{"compound": "cubic Pd3Zn", "space_group": "Pm-3m", "system": "+0.75% equibiaxial strain in (001)", "method": "HSE12", "volume [Å³ per atom]": 14.6}
{"compound": "Pb4CdSTe4", "space_group": "R-3m", "system": "+1.6% biaxial strain in the (0001) plane", "method": "GW (G0W0 from r2SCAN)", "theoretical band gap [eV]": 0.97}
{"compound": "V10InGa", "space_group": "C2/m", "system": "+1% biaxial strain in the (100) plane", "method": "PBEsol", "remark": "without LO-TO splitting", "top optical phonon [cm⁻¹]": 335}
{"compound": "trigonal Ga2AlN2As", "space_group": "P3m1", "method": "PBEsol", "lowest optical phonon at the zone centre (negative if imaginary) [cm⁻¹]": 65.93}
{"compound": "hexagonal Al4SiC4", "system": "+1.5% equibiaxial strain in (0001)", "experiment": "unstrained Al4SiC4 (P63mc): volume = 11.20 Å³/atom (298 K, diffraction)", "method": "PBEsol", "volume [Å³ per atom]": 11.5}
{"compound": "orthorhombic SiC", "space_group": "Pnnm", "system": "at 6 gigapascals", "experiment": "SiC (6H, P63mc) at ambient pressure: band gap = 3.02 eV (298 K)", "method": "GLLB-SC", "theoretical band gap [eV]": 0.66}
{"compound": "monoclinic SrSnS3", "space_group": "C2/m", "method": "r²SCAN", "remark": "doubtful", "hole mass (harmonic mean over directions) [m_e]": 0.634}
{"compound": "rhombohedral ordered In0.5Al0.5Sb", "space_group": "R3m", "method": "PBEsol", "remark": "without LO-TO splitting", "top optical phonon [cm⁻¹]": 314}
{"compound": "orthorhombic Co2C", "space_group": "Pnnm", "experiment": "volume = 9.38 Å³/atom (diffraction)", "method": "PBEsol", "volume [Å³ per atom]": 8.8}
{"compound": "tetragonal Mg2Rh4ZnSi", "space_group": "P4/mmm", "method": "MACE-MPA-0 (machine-learned potential)", "energy of formation [eV per atom]": -0.65}
{"compound": "orthorhombic ordered Hf0.5Ti0.5N", "space_group": "Pmma", "system": "using the HfMoN2 cell parameters", "method": "HSE06", "density of states within about 0.2 eV of the Fermi level [states/eV per atom]": 0.303}
{"compound": "Ti4SiGe3", "space_group": "Cm", "system": "on the lattice of Sn4SiGe3", "method": "HISS", "largest spin moment on one atom [μB]": 1.037}
{"compound": "YGaO2S", "space_group": "P4mm", "method": "PBEsol", "elastic constant C13 [GPa]": 59.08, "elastic constant C33 [GPa]": 180.3, "elastic constant C44 [GPa]": 40.36, "Poisson's ratio (Hill average)": 0.289, "longitudinal speed of sound in a polycrystal [km/s]": 6.248, "transverse speed of sound in a polycrystal [km/s]": 3.404}
{"compound": "trigonal Zn3S2Te", "space_group": "P3m1", "method": "PET-OMat-S+D3(BJ) (machine-learned potential)", "bulk modulus [GPa]": 62}
{"compound": "monoclinic LiYCl4", "space_group": "C2/m", "system": "+2% [010] uniaxial strain, lateral dimensions fixed", "method": "DD-r2SCANH+SOC", "theoretical smallest direct gap [eV]": 7.371}
{"compound": "HfPd2", "space_group": "I4/mmm", "method": "MACE-MPA-0 (machine-learned potential)", "remark": "without LO-TO splitting", "top optical phonon [cm⁻¹]": 181}